GGA-PBEsol gives trimagnesium diphosphide (P3̄m1) (remark: without LO-TO splitting) a top optical phonon of 339 cm⁻¹.
PET-OMat-S (machine-learned potential) predicts that Ge₄SSe₂Te (Pmmm) (remark: without LO-TO splitting) has a top optical phonon of 168 cm⁻¹.
As measured, InP (F-43m) has a highest zone-centre phonon of 308.2 cm⁻¹ (zincblende, 4.2 K, quoted from earlier work). SevenNet-l3i5+D3(BJ) (machine-learned potential) gives zinc-blende indium(III) phosphide (remark: without LO-TO splitting) a top optical phonon of 338 cm⁻¹.
DFT-LDA gives PtIn₄ (Im3̄m) (remark: without LO-TO splitting) a top optical phonon of 213 cm⁻¹.
Experimentally, unstrained CoSi (P213) has a highest zone-centre phonon of 420 cm⁻¹ (single crystal, infrared reflectivity). GGA-PBE gives CoSi (Pm-3m) (on the lattice of RuSi) (remark: without LO-TO splitting) a top optical phonon of 148 cm⁻¹.
MACE-MPA-0+D3(BJ) (machine-learned potential) gives InScAl₂O₆ (Cm) (remark: without LO-TO splitting) a top optical phonon of 761 cm⁻¹.
PET-OMat-S (machine-learned potential) gives GeZrN₂ (P4/mmm) (remark: without LO-TO splitting) a top optical phonon of 425 cm⁻¹.
DFT-LDA gives alpha-SnO (P4/nmm) (+1.5% biaxial strain in the (001) plane) (remark: without LO-TO splitting) a top optical phonon of 445 cm⁻¹.
SevenNet-0 (machine-learned potential) gives Mg₂Mn₃AlTe₈ (R3̄m) (remark: without LO-TO splitting) a top optical phonon of 251 cm⁻¹.
PBE+D3(BJ) gives ordered In₀.₂₅Ga₀.₇₅Te (P3m1) (remark: without LO-TO splitting) a top optical phonon of 277 cm⁻¹.
MACE-MPA-0 (machine-learned potential) gives RuCu₂Al₆ (I4/mmm) (remark: without LO-TO splitting) a top optical phonon of 314 cm⁻¹.
DFT-LDA gives SbBN2 (P-6m2) (remark: without LO-TO splitting) a top optical phonon of 830 cm⁻¹.
GGA-PBEsol gives Si₃C (P4̄m2) (biaxially strained by +2.4% in the (001) plane) (remark: without LO-TO splitting) a top optical phonon of 599 cm⁻¹.
GGA-PBE gives AgAlSSe (R3m) (biaxially strained by +1.5% in the (0001) plane) (remark: without LO-TO splitting) a top optical phonon of 496 cm⁻¹.
When GaN (F-43m) is measured, the highest zone-centre phonon is 552 cm⁻¹. PBE+D3 gives zinc-blende gallium(III) nitride (remark: without LO-TO splitting) a top optical phonon of 530 cm⁻¹.
r²SCAN gives Cd₃MgZn₂O₆ (P31m) (uniaxial [112̄0] strain of +1%) (remark: without LO-TO splitting) a top optical phonon of 555 cm⁻¹.
PET-OMat-S (machine-learned potential) gives AlWCo4 (F-43m) (remark: without LO-TO splitting) a top optical phonon of 419 cm⁻¹.
r²SCAN gives ordered Hf₀.₅Zr₀.₅Se₂ (P4̄m2) (remark: without LO-TO splitting) a top optical phonon of 240 cm⁻¹.
SevenNet-0 (machine-learned potential) gives ordered Ta₀.₅Nb₀.₅Mn₂ (F4̄3m) (remark: without LO-TO splitting) a top optical phonon of 280 cm⁻¹.
optB88-vdW gives hcp metallic lithium (P6₃/mmc) ([112̄0] axis strained by +2%, remaining dimensions unchanged) (remark: without LO-TO splitting) a top optical phonon of 313 cm⁻¹.
r²SCAN predicts that a sheet of WMoTe4 (+2.4% biaxial strain in its plane) (remark: without LO-TO splitting) has a top optical phonon of 277 cm⁻¹.
GGA-PBEsol predicts that CaF2-type cobalt disilicide (biaxially strained by -0.5% in the (111) plane) (remark: without LO-TO splitting) has a top optical phonon of 351 cm⁻¹.
PET-OMAD-S+D3(BJ) (machine-learned potential) predicts that Bi2S3 (R-3m) (remark: without LO-TO splitting) has a top optical phonon of 273 cm⁻¹.
PET-OMat-S (machine-learned potential) gives ordered Hf₀.₂Ti₀.₈N (I4/m) (remark: without LO-TO splitting) a top optical phonon of 598 cm⁻¹.